Nb2Co3Ge (space group P6_3/mmc) was studied in DFT-PBEsol, where its electronic density of states near the Fermi level (within about 0.4 eV) equals 1.172 states/eV per atom. LuCo (space group Pm-3m) was studied in DFT-PBEsol, where its maximum spin magnetic moment on a single atom equals 0.421 μB and its energy per atom referenced to the Cmcm structure equals 26.97 meV atom⁻¹. copper(I) dicyanamide (CuC2N3) (space group Cmcm) (under +1.2% shear between [001] and [100]) was studied in DD-RSH-CAM, where its calculated band gap Eg equals 4.59 eV. TaTcIrAl (space group F-43m) was studied in DFT-PBEsol, where its electronic density of states near the Fermi level (within about 0.4 eV) equals 0.083 states/eV per atom. Within DFT-HSE06, TlFeH6 (space group R-3) (remark: not the ground state) is found to have a magnetic moment of 0.32 μB/atom. Experiment gives InS (Pnnm) a volume of 23.29 Å³/atom (diffraction). Within DFT-PBEsol, orthorhombic indium monosulfide is found to have a cell volume per atom of 23.1 Å3/atom. Within SevenNet-l3i5 (machine-learned potential), Ti5TaFe6 (space group Immm) is found to have a Voigt–Reuss–Hill shear modulus of 50.74 GPa, a Hill Young's modulus EH of 140.2 GPa, a polycrystalline Poisson's ratio ν (Hill average) of 0.382, a longitudinal wave speed cL in a polycrystal of 5.780 km s⁻¹, a transverse sound velocity vt of the polycrystalline aggregate of 2.527 km s⁻¹ and a Debye temperature from elastic wave velocities of 359.9 K. ZrNi2Sn (space group P63/mmc) was studied in DFT (LDA) (remark: doubtful: it includes the strain energy of another functional's geometry), where its formation energy equals -0.59 eV per atom. Within DFT-r2SCAN, rhombohedral barium bismuthate (space group R-3) (-2% [0001] uniaxial strain) is found to have a strain-induced change in total energy of 2.989 meV atom⁻¹ and a uniaxial stress (+ tensile, − compressive) of -2.705 GPa. Within GW (G₀W₀@r²SCAN), Cl (space group Cmce) is found to have a calculated band gap Eg of 4.82 eV. Hg2BeTe3 (space group P-3m1) was studied in BEEF-vdW (remark: without LO-TO splitting), where its highest optical phonon frequency at Γ equals 219 cm⁻¹. Within optB88-vdW, C6H6IP (space group P21/m) (-0.8% uniaxial strain along [010]) is found to have a calculated direct gap Eg,dir of 2.655 eV. GeSi4C2 (space group R3m) (under biaxial strain of +1.5% in the (0001) plane) was studied in PET-OMAD-S (machine-learned potential), where its strain-induced change in total energy equals 4.288 meV atom⁻¹ and its average in-plane stress (σxx + σyy)/2 (tensile > 0) equals 3.089 GPa. Ca2Ti2O5 (space group P4/mmm) (with the lattice vectors of Sr2Ti2O5) was studied in DFT-PBEsol, where its electronic density of states near the Fermi level (within about 0.2 eV) equals 0.436 states/eV per atom, its Voigt–Reuss–Hill shear modulus equals 52.05 GPa, its Hill Young's modulus EH equals 135.1 GPa, its elastic constant C11 equals 228.9 GPa, its elastic constant C12 equals 164.1 GPa and its elastic constant C13 equals 45.95 GPa. Ca2ScBiO6 (space group Fm-3m) was studied in LAK, where its calculated direct gap Eg,dir equals 3.413 eV. Within vdW-DF-cx, HfW4Se5Te5 (space group P3m1) is found to have an electronic density of states near the Fermi level (within about 0.4 eV) of 0.528 states/eV per atom. Ag4Ni4Bi (space group I4/mmm) (with the lattice vectors of Ag4Cd4Bi) was studied in DFT-r2SCAN, where its mean distance to the closest neighbouring atom equals 2.604 Å and its mean distance between the nickel site and the 12 closest atoms equals 2.960 Å. Within DFT-PBEsol, FeCo2Al4 (space group I4/mmm) is found to have an electronic density of states near the Fermi level (within about 0.2 eV) of 0.444 states/eV per atom, a DOS spin polarization near EF of 7.05 %, a Voigt–Reuss–Hill shear modulus of 103.5 GPa, a Hill Young's modulus EH of 255.8 GPa, an elastic constant C11 of 292.5 GPa and an elastic constant C12 of 98.52 GPa. Within DFT-r2SCAN, Sn2CdZnSe4 (space group I-42m) is found to have a cell volume per atom of 31.3 Å3/atom. AgCu5 (space group R32) (with the lattice vectors of RhCu5) was studied in DFT-HSE06, where its calculated band gap Eg equals 0.00 eV. Within DFT-r2SCAN, Sn5C2Ge3 (space group R3m) is found to have an electronic density of states near the Fermi level (within about 0.2 eV) of 0.139 states/eV per atom. Within BEEF-vdW, Hf3Te2Se (space group C2/m) is found to have a formation energy of -0.75 eV per atom. Within PET-OMat-S (machine-learned potential), Y2LuZn6Al6 (space group Fmmm) is found to have a bulk modulus of 80 GPa. Within MS1, CrNi3Se2S2 (space group Cmm2) (remark: doubtful: it includes the strain energy of another functional's geometry) is found to have a formation energy of -0.33 eV per atom. Within OFR2, PtWS4 (space group R-3m) (with the lattice vectors of PtWSe4) is found to have a calculated band gap Eg of 0.00 eV. Within DFT-r2SCAN, Ca2Ni3As (space group R-3m) is found to have a cell volume per atom of 15.9 Å3/atom. Within DFT-PBEsol, CaHgPH (space group R-3m) is found to have a Debye temperature from elastic wave velocities of 306.8 K. Within DFT (LDA), C6Cl4O2 (space group P21/c) (at 4.5 GPa) is found to have a directionally averaged hole effective mass (harmonic mean) of 1.459 m_e. Within DFT-HSE06, TiRuSi (space group Pnma) (+1% [010] uniaxial strain) is found to have a calculated band gap Eg of 0.00 eV. Within CHGNet 0.3.0 (machine-learned potential), HMnOI (space group Pmc21) (-2% biaxial strain in the (010) plane) is found to have a strain-induced change in total energy of 1.533 meV atom⁻¹ and an average in-plane stress (σxx + σyy)/2 (tensile > 0) of -0.719 GPa. Rh3Ni3Ag2Al8 (space group P4/mmm) was studied in HSEsol, where its calculated band gap Eg equals 0.00 eV. Within WC, Sr2Pd4As3Sb (space group P-4m2) (remark: doubtful: it includes the strain energy of another functional's geometry) is found to have a formation energy of -0.79 eV per atom.